Computed values

We ran r²SCAN on ordered Li2CdSn0.5Ge0.5O4 (Pm) and found that its theoretical band gap is 2.61 eV.
When rutile-type SiO2 is calculated with r2SCAN0, the theoretical band gap is 9.49 eV. In experiments on it, the optical gap is 8.75 eV (single crystal, 290 K, optical absorption threshold).
When Ba2NiIrO6 (P3m1) is calculated with r2SCAN+U, the volume is 13.5 Å³/atom.
We ran r²SCAN on Al4Pd3Ge (R-3m) and found that its density is 6.26 g/cm³, its cohesive energy is 4.39 eV/atom and its states at Fermi level is 0.31 per eV per atom.
When a (011)-oriented surface of telluropalladinite (Pd9Te4) is calculated with RPBE (remark: perhaps lowered by a distortion), the surface energy is 0.50 J/m2.
We ran HSE on SnCa6O8 (P63/mmc) and found that its volume is 14.4 Å³/atom.
We ran r²SCAN on Ir2Co (Immm) and found that its density is 18.64 g/cm³, its energy above competing phases is 47 meV/atom, its cohesive energy is 6.28 eV/atom and its states at Fermi level is 1.11 per eV per atom.
We ran r2SCAN+U+rVV10 on a Cu5TlO3(0001) slab (P-3m1) and found that its ionization energy is 4.87 eV.
When the (10-16) surface of Sc5Ta3B4C6 (P3m1) is calculated with r²SCAN, the surface energy is 2.18 J/m2.
We ran r²SCAN on Sc3KS5 (Pnma) and found that its density is 2.68 g/cm³, its energy above competing phases is -20 meV/atom and its cohesive energy is 5.22 eV/atom.
When Al6Co2MgO12 (I41/amd) is calculated with r2SCAN+U+rVV10, the volume is 9.4 Å³/atom.
We ran r²SCAN on Zr8C5 (R-3m) and found that its bulk modulus is 159 GPa.
When a Ga4Nb2Ca(112) slab (I4/mmm) is calculated with r²SCAN, the work function is 3.81 eV.
We ran r2SCAN+rVV10 on Cs3B3Te2Se4 (C2/c) and found that its mean surface energy of the equilibrium shape is 0.20 J/m², its share of the equilibrium shape on its main form of face is 24 %, its flatness of the equilibrium shape is 1.07, its elongation of the equilibrium shape is 1.05, its sphericity of the equilibrium shape is 0.93 and its formation energy of a 5 nm particle is -0.606 eV per atom.
We ran r²SCAN on Mo3Sb2O14 (P-1) and found that its volume is 14.0 Å³/atom.
When Ni14RuZn5N4 (P4/m) is calculated with r²SCAN, the volume is 10.6 Å³/atom.
We ran r²SCAN on HfBaP2 (I-42d) and found that its theoretical least direct gap is 1.70 eV.
When MgHg3Te4 (I-42m) is calculated with r2SCAN+rVV10, the bulk modulus is 42 GPa.
We ran r²SCAN on ordered Na0.5Li0.5Pt2Al4 (R-3m) and found that its shear modulus is 44 GPa and its Young's modulus is 108 GPa.
When Ba2As2O7 (Pnma) is calculated with HSE06 with spin-orbit coupling where it matters, at 300 K, the density-of-states mass of the electrons in HSE06 is 0.50 mₑ.
We ran r²SCAN on Be4OsGe (F-43m) and found that its density is 8.64 g/cm³, its energy above competing phases is 87 meV/atom, its cohesive energy is 4.70 eV/atom and its states at Fermi level is 0.14 per eV per atom.
When a NiCo3(104) slab (P4/nmm) (slab: large) is calculated with r²SCAN, the adsorption energy of H2O by r2SCAN is -0.40 eV, the adsorption energy of NH3 by r2SCAN is -0.86 eV and the adsorption energy of H2O less that of NH3 by r2SCAN is 0.47 eV.
We ran r²SCAN on Nb2KO5 (Cmcm) and found that its volume is 14.0 Å³/atom.
We ran a fit to the RPA's screening (on r2SCAN's bands) on AgTbSe2 (Pnma) and found that its inverse range of the screening is 1.24 Å⁻¹.
We ran r²SCAN on BeCu4 (I4/m) and found that its density is 8.15 g/cm³, its energy above competing phases is 26 meV/atom and its states at Fermi level is 0.29 per eV per atom.
We ran r²SCAN on TaTiS4 (Cc) and found that its density is 4.72 g/cm³, its energy above competing phases is 41 meV/atom, its cohesive energy is 5.36 eV/atom and its states at Fermi level is 0.42 per eV per atom.
When an Ag2ScLi(111) slab (Fm-3m) is calculated with r²SCAN, the surface energy is 1.01 J/m2.
When TaSeBr (C2/m) is calculated with vdW-DF-cx, the exfoliation energy is 19.2 meV/Å².
When Al2Ir2Lu3Dy5 (F-43m) is calculated with r²SCAN, the shear modulus is 34 GPa and the Young's modulus is 88 GPa.
When InBiO3 (Pnma) is calculated with r2SCAN+rVV10, the formation energy is -1.60 eV/atom.
When ThHg8Cu16Si7Te32 (P-42m) is calculated with HSEsol, the formation energy is -0.25 eV/atom.
We ran r²SCAN on LiTb4Ni (Cmc21) and found that its density is 7.42 g/cm³ and its states at Fermi level is 0.71 per eV per atom.